Computed values

Task: estimate the r2SCAN+rVV10 result for Bi3RuI2 in C2/m.
Answer: V/N 32.3 Å³/atom

Q: What does DFT-r2SCAN give for SrCuBS₃ in C2/m?
A: The net magnetization is 0.00 μ_B/atom.

Task: estimate the DFT-r2SCAN result for sodium hexachlorotantalate (NaTaCl₆) in P312.
Answer: net magnetization 0.00 μ_B/atom

Q: What does DFT-r2SCAN give for RbNbO3 in Pbcm?
A: The calculated E_g^dir is 4.39 eV.

Task: estimate the DFT-r2SCAN result for YOs₂Be₂ in I4/mmm (NM calculation).
Answer: ΔH_f -0.11 eV/atom

Task: estimate the DFT-PBE result for C14 MgZn₂.
Answer: ρ 5.15 g cm⁻³, cohesive energy 1.38 eV/atom and N(E_F) 0.26 per eV per atom
In experiments on MgZn2 (η', distorted Ni2In (B8_2) type, P21/m), the density is 4.34 g/cm³ (density from lattice constants, precipitate in Al-Zn-Mg alloy, electron diffraction).

Task: estimate the DFT-r2SCAN result for NaLiMnO₂ in P3m1.
Answer: V/N 11.1 Å³/atom

Task: estimate the r2SCAN+rVV10 result for BaVO2N in P4mm.
Answer: V/N 13.2 Å³/atom

Task: estimate the DD-r2SCANH result for KScSi2O5(OH)2 in P21.
Answer: offset of the lowest direct gap above the band gap computed with DD-r²SCANH 0.06 eV

Task: estimate the DFT-r2SCAN result for Na₃Mo₄O₁₃ in Fmm2.
Answer: ΔH_f -2.13 eV/atom

Q: What does DFT-PBE give for Sn2O3 in C2/m?
A: The ρ is 4.73 g cm⁻³, the formation energy with respect to competing phases is 18 meV/atom and the cohesive energy is 4.60 eV/atom.

Q: What does DFT-PBE give for Li₂NiMnO₄ in P2/c?
A: The net magnetization is 0.00 μ_B/atom.

Q: What does DFT-PBE give for Fe2RhSn in F-43m?
A: The maximum atomic magnetic moment μ_max is 2.93 μB, the magnetization is 1.04 T, the absolute spin polarisation at the Fermi level is 13 % and the energy of the lowest non-ferromagnetic order relative to the ferromagnetic state is 60 meV per magnetic atom.

Task: estimate the r2SCAN+U result for AgVF₇ in Cccm.
Answer: ΔH_f -2.26 eV/atom

Task: estimate the DFT-r2SCAN result for Fe2TiO5 in C2/c.
Answer: ρ 4.80 g cm⁻³ and cohesive energy 5.79 eV/atom
In the lab, Fe2TiO5 (C2/c) shows a density of 4.81 g/cm³ (monoclinic, V3O5 type, single crystal, directly measured density, not X-ray).

Q: What does DFT-r2SCAN give for lithium alanate (LiAlH₄) in P4̄2c?
A: The V/N is 14.2 Å³/atom.
In experiments on LiAlH4 (P21/c), the volume is 11.47 Å³/atom (diffraction).

Q: What does DFT-r2SCAN give for NaVP2S6 in Fdd2?
A: The maximum atomic magnetic moment μ_max is 1.73 μB, the magnetization is 0.10 T and the energy of the lowest non-ferromagnetic order relative to the ferromagnetic state is 2 meV per magnetic atom.

Task: estimate the PBEsol+DMFT at 600 K, paramagnetic result for Fe₃ZrN₄ in Pm3̄m (double counting: following, kelvin: 600).
Answer: band gap of the paramagnetic state from DMFT 0.0 eV, largest screened local moment along one axis from paramagnetic DMFT 4.3 μB and largest unscreened (instantaneous) local moment along one axis within DMFT 4.33 μB

Task: estimate the r2SCANh result for LiThNSe in P4/nmm.
Answer: ΔH_f -1.96 eV/atom

Q: What does HSEsol give for NaLuSe₂ in R3̄m?
A: The calculated energy band gap is 2.63 eV.

Task: estimate the DFT-PBE result for LuNi₂Al₃ in P6/mmm.
Answer: shear modulus G 70 GPa and Young's modulus E 176 GPa

Task: estimate the derived from r2SCAN and from the RPA on formation and cohesion (on PBE's orbitals) result for B1 lanthanum monoselenide.
Answer: shift in formation energy E_f due to the RPA correction 0.17 eV/atom

Task: estimate the DFT-r2SCAN result for SrFeO2Cl in Pnna.
Answer: ΔH_f -2.34 eV/atom

Q: What does DFT-r2SCAN give for CeCdV₂O₈ in I4̄m2?
A: The net magnetization is 0.00 μ_B/atom.